Simulation summary

RuNbN2 (P2/m, No. 10) (constrained to the TaNbN2 lattice) was studied in PBEsol, where its computed Eg equals 0.00 eV.

Tl2In2IClBr2 (P4mm, No. 99) (under uniaxial strain of -3.6% in the [110] direction, other dimensions fixed) was studied in PET-OMAD-S (machine-learned potential), where its elastic strain energy equals 4.184 meV/atom and its uniaxial stress (tension positive) equals -1.312 GPa.

V2SSe3 (P3m1) was studied in PBE+D3(BJ), where its volume per atom equals 18.5 A^3/atom.

luzonite-type In0.75Ga0.25As (P-43m, No. 215) (+3% (001) biaxial strain) was studied in PBE+D3, where its elastic strain energy equals 10.35 meV/atom and its average of the two in-plane principal stresses (tension taken as positive) equals 2.018 GPa.

Within PBEsol, Ni3ZnO4 (Pm-3n, No. 223) is found to have a density of states within about 0.4 eV of the Fermi energy of 0.366 states/eV per atom.

Hf4NbN5 (R-3m, No. 166) was studied in r2SCAN, where its unit-cell edge length a equals 3.180 angstrom, its c-axis lattice parameter equals 38.86 angstrom, its volumetric mass density equals 12.83 g/cm³ and its average nearest-neighbor distance equals 2.230 angstrom.

TaSiC2 (P3m1, No. 156) (uniaxially strained by +2.25% along [0001]) was studied in PBE, where its density of states within about 0.4 eV of the Fermi energy equals 0.371 states/eV per atom, its elastic strain energy equals 6.084 meV/atom and its uniaxial stress (tension positive) equals 6.977 GPa.

Within r2SCAN+D3(BJ)-ATM, fluorite-type SrCl2 (Fm-3m) (-2% biaxial strain in the (001) plane) is found to have a computed Eg of 5.88 eV. Experimentally, unstrained SrCl2 (Fm-3m) has a band gap of 7.5 eV (Cl K and L2).

Ga7P6As (R3m, No. 160) was studied in PBE, where its computed Eg equals 1.14 eV.

SnSi2O6 (C2/c, No. 15) (+1% (100) biaxial strain) was studied in PBEsol, where its volume per atom equals 12.4 A^3/atom.

W3MoS6Se2 (Imm2) (-2% biaxial strain in the (010) plane) was studied in LDA, where its hole conductivity effective mass (directional harmonic mean) equals 0.812 m₀, its elastic strain energy equals 13.48 meV/atom and its average of the two in-plane principal stresses (tension taken as positive) equals -6.315 GPa.

Within PW91, Co3Cu3Sn2 (R3m, No. 160) is found to have a net spin moment of 0.30 μB per atom.